Ruddlesden-Popper SrLa<sub>2</sub>Al<sub>2</sub>O<sub>7</sub>; HSE; calculated minimum direct band gap: 4.67 eV; calculated band-gap energy (incl. SOC): 4.39 eV
LiNb3O8 (Cmcm); r²SCAN; r²SCAN bandgap excluding SOC: 3.14 eV; vs experiment: LiNb3O8 (P21/c): band gap 3.76 eV (powder, diffuse reflectance)
KC3O3 (Fddd); r²SCAN; average Bader volume of K: 19.8 Å^3; average Bader volume of C: 7.9 Å^3; average Bader volume of O: 17.4 Å^3
magnesium indium titanium chloride (MgInTiCl<sub>6</sub>) (Cc, monoclinic); HSE; maximum absolute site-projected moment within Ti spheres: 0.83 μ_B
calcium scandium oxide (CaSc<sub>2</sub>O<sub>4</sub>) (Pnma, orthorhombic); r²SCAN; ratio of bulk modulus to shear modulus: 1.72; longitudinal elastic wave velocity (v<sub>l</sub>): 8.46 km/s; shear wave velocity: 4.84 km/s; Debye velocity: 5.38 km/s; Debye temp.: 705 K; amorphous limit of the lattice thermal conductivity: 2.0 W/(m·K)
Ni<sub>7</sub>(TeO<sub>3</sub>)<sub>6</sub>Cl<sub>2</sub> (R-3, rhombohedral); r2SCAN+U; net magnetization: 0.00 μB per atom
Cs7Np3O6Cl12 (I-43d); r2SCAN+U; closest Np–O contact distance: 1.77 Å; closest Np–Cl contact distance: 2.70 Å; closest Cs–O contact distance: 3.19 Å; closest Cs–Cl contact distance: 3.54 Å
Mn-Pd-Pt compound MnPd<sub>2</sub>Pt<sub>8</sub> (C2/m, monoclinic); r²SCAN; net magnetization: 0.00 μB per atom
C<sub>10</sub>H<sub>10</sub>N<sub>6</sub>O (C2/c, monoclinic); r2SCAN+rVV10; electron effective mass m<sub>e</sub>* at 5° from the (001) normal: 2.2 m_0; effective electron mass at 5° to the a direction: 9.7 m_0; conduction-band effective mass along b: 22 m_0
mercury scandium bromide (HgScBr<sub>3</sub>) (R-3, rhombohedral); r2SCAN+rVV10; heat of formation: -1.47 eV atom⁻¹
calcium nickel rhodium boride (Ca<sub>2</sub>NiRh<sub>4</sub>B<sub>4</sub>) (Fmmm, orthorhombic); r²SCAN; hyperbolic bandwidth: 0.00 eV; avg. Im ε<sub>inter</sub> for λ from 800 to 2500 nm: 27
La-Ir-Zn compound La<sub>3</sub>Ir<sub>7</sub>Zn<sub>2</sub> (R-3m, rhombohedral); r²SCAN; K<sub>0</sub>: 183 GPa